We ran a learned potential, on a structure that the potential relaxed and DFT didn't on V4O9 (Immm, no. 71) and found that its volume by a learned potential, on a structure that it relaxed and DFT didn't is 11.16 Å³ per atom, its formation energy by a learned potential, on a structure that it relaxed and DFT didn't is -2.277 eV per atom and its energy above rivals by a learned potential, on a structure that it relaxed and DFT didn't is 134 meV per atom. As measured, V4O9 (Pnma) has a volume of 11.76 Å³/atom (diffraction). When CuS2 (C2/m, no. 12) is calculated with a learned potential, on a structure that the potential relaxed and DFT didn't, the volume by a learned potential, on a structure that it relaxed and DFT didn't is 16.43 Å³ per atom, the formation energy by a learned potential, on a structure that it relaxed and DFT didn't is -0.141 eV per atom and the energy above rivals by a learned potential, on a structure that it relaxed and DFT didn't is 31 meV per atom. Experiment gives CuS2 (P21) a volume of 15.50 Å³/atom (293 K, diffraction).